## cubic Fe1 Ir7 (Fm$\bar{3}$m), P = 20 GPa
DFT-HSE06 results
remark: not the ground state
volume: 13.3 Å3/atom

## hexagonal Ba1 O18 Pb5 Sr2 Ta4 (P$\bar{6}$)
DFT-PBEsol results
electron effective mass: 1.16 mₑ

## rhombohedral Pb2 Se1 Te1 (R$\bar{3}$m), ε$_{biax}$ = -3% in the (0001) plane
DFT-HSE06 results
computed E$_g$: 0.38 eV
observed: unstrained PbSe0.5Te0.5 (alloy, Fm-3m): band gap 0.3 eV (300 K, optical gap)

## tetragonal Mo1 O6 Sc2 (I$\bar{4}$2m)
DFT-PBEsol results
volume: 12.0 Å3/atom

## rhombohedral B2 Ge1 Mg1 O6 (R$\bar{3}$)
TASK results
hole eff. mass (directional harmonic avg.): 1.475 mₑ

## Al2SiO (I-42d)
PET-OMAD-S (machine-learned potential) results
volume: 15.5 Å3/atom

## tetragonal Ba4 Ge1 S5 (I4)
DFT-PBEsol results
ΔE$_f$: -1.74 eV atom⁻¹

## hexagonal Ag3 Nb4 (P6/mmm)
r2SCAN+rVV10 results
density of states within about 0.2 eV of the Fermi energy: 0.892 states/eV per atom

## hexagonal Re1 S1 Te1 (P$\bar{6}$m2)
DFT-PBEsol results
remark: doubtful: it includes the strain energy of another functional's geometry
ΔE$_f$: 0.04 eV atom⁻¹

## orthorhombic Cd1 Ge1 O4 Pb1 (Pmc2$_1$), ε$_{biax}$ = +1.6% in the (100) plane
DFT-HSE06 results
remark: doubtful
computed E$_g$ (direct): 0.288 eV

## monoclinic lead oxalate (C2/c), constrained to the SnC$_2$O$_4$ lattice
M11 results
computed E$_g$ (direct): 9.846 eV

## Na2TeCl4I2 (I4/m)
SevenNet-0+D3(BJ) (machine-learned potential) results
lowest zone-center optical phonon frequency (negative if imaginary): -46.97 cm⁻¹

## RbSnInBr6 (P312)
vdW-DF-cx results
highest Γ-point phonon frequency of the simulation cell: 179.0 cm⁻¹

## LaHfNbO6 (P-31c), +0.5% biaxial strain in the (0001) plane
SevenNet-l3i5+D3(BJ) (machine-learned potential) results
strain-induced change in total energy: 0.599 meV per atom
average in-plane stress (tensile positive): 1.339 GPa

## Hf2ZrRh (P4/mmm), -1.6% uniaxial strain along [110]
DFT-HSE06 results
computed E$_g$: 0.00 eV

## orthorhombic Mg1 O4 Y2 (Imma)
DFT-r2SCAN results
ΔE$_f$: -3.47 eV atom⁻¹

## rhombohedral Cd1 Se1 Te4 Zn4 (R3m), ε$_{biax}$ = -2.4% in the (10$\bar{1}$0) plane
DFT-HSE06 results
unit-cell parameter a: 4.380 Å
lattice constant c: 52.11 Å
crystal density: 5.673 g cm⁻³
mean nearest-neighbour distance: 2.592 Å
shortest Se–neighbor distance in the first coordination shell: 2.443 Å
maximum first-shell bond length around selenium: 2.618 Å

## tiemannite (mercury selenide), ε$_{biax}$ = -2% in the (110) plane
BEEF-vdW results
lowest zone-center optical phonon frequency (negative if imaginary): 109.0 cm⁻¹

## cubic In1 Pt2 Ti1 (Fm$\bar{3}$m)
DFT-r2SCAN results
density of states within about 0.2 eV of the Fermi energy: 0.733 states/eV per atom
average electron speed at the Fermi level: 4.403 10⁵ m/s

## rhombohedral Au3 Ca2 Si1 (R$\bar{3}$m)
PET-MAD-S 1.6 (machine-learned potential) results
ΔE$_f$: -0.57 eV atom⁻¹

## rhombohedral Cd1 F6 Pb1 (R$\bar{3}$), ε$_{biax}$ = -1.5% in the (0001) plane
DD-RSH-CAM results
computed E$_g$: 7.51 eV

## tetragonal Ag1 Ba1 Si1 Zn2 (I4mm)
DFT-r2SCAN results
crystal density: 6.190 g cm⁻³
mean nearest-neighbour distance: 2.752 Å
unit-cell parameter a: 4.391 Å
lattice constant c: 11.24 Å
average distance from the Zn site to its 4 nearest neighbors: 2.629 Å

## tetragonal As1 B2 N1 (P$\bar{4}$m2), (001) biaxial strain, ε$_∥$ = +1.5%, ε$_⊥$ = 0
SG4 results
strain-induced change in total energy: 6.308 meV per atom
average in-plane stress (tensile positive): 7.074 GPa

## triclinic Ni1 V5 (P$\bar{1}$)
DFT (LDA) results
density of states within about 0.4 eV of the Fermi energy: 1.121 states/eV per atom

## hexagonal Au4 Sc1 Sn1 (P6/mmm), constrained to the YAu$_4$Sn lattice
WC results
density of states within about 0.2 eV of the Fermi energy: 0.475 states/eV per atom

## La2AlGe (Amm2)
DFT-PBEsol results
lowest zone-center optical phonon frequency (negative if imaginary): 87.92 cm⁻¹

## V2In (I4/mmm)
PET-OMat-S (machine-learned potential) results
ΔE$_f$: 0.05 eV atom⁻¹

## CdZnS2 (P-4m2), +0.8% uniaxial strain along [001]
DSH results
computed E$_g$: 2.95 eV

## tetragonal Au1 Ti1 Zr2 (P4/mmm), ε$_{biax}$ = +1.6% in the (100) plane
DFT-HSE06 results
volume: 20.4 Å3/atom

## monoclinic Al2 Ga1 N3 Zr6 (C2/m)
DFT-HSE06 results
density of states within about 0.4 eV of the Fermi energy: 0.298 states/eV per atom
isotropic shear modulus μ (Hill approximation): 91.46 GPa
E$_{Hill}$: 228.3 GPa
highest Γ-point phonon frequency of the simulation cell: 532.5 cm⁻¹
formation energy referenced to the R$\bar{3}$m phases of Zr$_2$GaN and Zr$_2$AlN: 2.603 meV per atom
ν (Hill average): 0.248

## tetragonal C1 Hf4 N1 (I$\bar{4}$m2)
PET-OMAD-S (machine-learned potential) results
isotropic shear modulus μ (Hill approximation): 88.46 GPa
E$_{Hill}$: 224.7 GPa
elastic stiffness constant C$_{11}$: 335.6 GPa
elastic stiffness constant C$_{12}$: 96.97 GPa
elastic stiffness constant C$_{13}$: 90.04 GPa
elastic stiffness constant C$_{33}$: 254.2 GPa

## rhombohedral Cd1 Se2 Te3 Zn4 (R3m), uniaxially strained by +2% along [1$\bar{1}$00]
DFT-HSE06 results
computed E$_g$: 1.06 eV